DFT results

Compound; Space group; System; Theory; Remark; Result; experimental value
Ti3Mn2Fe; P4/mmm; -; DFT-r2SCAN; doubtful; lowest optical phonon at the zone centre (negative if imaginary) -61.98 cm⁻¹; -
cubic CdIn4Mg4Zn3; No. 215; -; HSE12s; -; "density of states within about 0.4 eV of the Fermi level 0.329 states/eV per atom; highest zone-centre vibration of the computed cell 208.4 cm⁻¹; energy of mixing from MgZnIn and MgCdIn in the F-43m structure 0.658 meV/atom"; -
rhombohedral F3Na3O3W; No. 146; -1.2% uniaxial deformation along [0001]; DFT-r2SCAN; -; "lattice constant a 5.608 Å; lattice constant c 14.42 Å; density 4.537 g/cm³; mean distance to the nearest neighbour 2.024 Å; shortest distance from W to its first shell of neighbours 1.770 Å; longest distance from W to its first shell of neighbours 1.770 Å"; -
orthorhombic GaRe5; No. 65; -; MACE-MPA-0 (machine-learned potential); -; bulk modulus 264 GPa; -
hexagonal InS2Y; No. 194; -; MACE-MPA-0 (machine-learned potential); -; lowest optical phonon at the zone centre (negative if imaginary) 27.28 cm⁻¹; -
rhombohedral Ga3Ge4InO14; No. 166; -; DFT-r2SCAN; -; mean electron effective mass 0.23 electron masses; -
Sr2SeH2; I4/mmm; -; SCAN0; -; computed smallest direct gap 4.207 eV; -
trigonal Bi4CaMg5; No. 164; -; DFT-r2SCAN; -; "elastic constant C13 20.01 GPa; elastic constant C33 73.00 GPa; elastic constant C44 16.40 GPa; Poisson's ratio (Hill average) 0.293; longitudinal speed of sound in a polycrystal 3.389 km/s; transverse speed of sound in a polycrystal 1.832 km/s"; -
monoclinic Bi2In2Sn; No. 12; -; DFT-r2SCAN; -; formation energy 0.12 eV per atom; -
MgLaSn2; P4/mmm; -; SCAN; doubtful; mean Fermi velocity 6.745 10⁵ m/s; -
3R-tungsten(IV) sulfide; -; -; GFN1-xTB (tight binding); doubtful: it relaxed to a cell whose proportions differ from the given one's by over 8%; volume 16.9 Å³ per atom; volume 17.74 Å³/atom (diffraction)
trigonal AsBaIrO6; No. 149; -; DFT-PBEsol; -; lowest optical phonon at the zone centre (negative if imaginary) 86.71 cm⁻¹; -
1T-titanium disulphide; -; applied [11-20]–[1-100] shear of +3.38%; DFT (LDA); -; lowest optical phonon at the zone centre (negative if imaginary) 192.4 cm⁻¹; -
monoclinic Al4S7Sr; No. 15; -; DFT (LDA); doubtful: it includes the strain energy of another functional's geometry; formation energy -1.36 eV per atom; -
trigonal Hf2Te6Ti; No. 164; (0001) in-plane biaxial strain of +1%; vdW-DF2; -; density of states within about 0.2 eV of the Fermi level 0.364 states/eV per atom; -
zinc-blende BP; F-43m; -1.6% uniaxial strain along [001]; DFT-HSE06; without LO-TO splitting; highest zone-center phonon frequency 851 cm⁻¹; unstrained BP (zinc blende, F-43m): highest zone-centre phonon 794 cm⁻¹ (300 K, Raman scattering)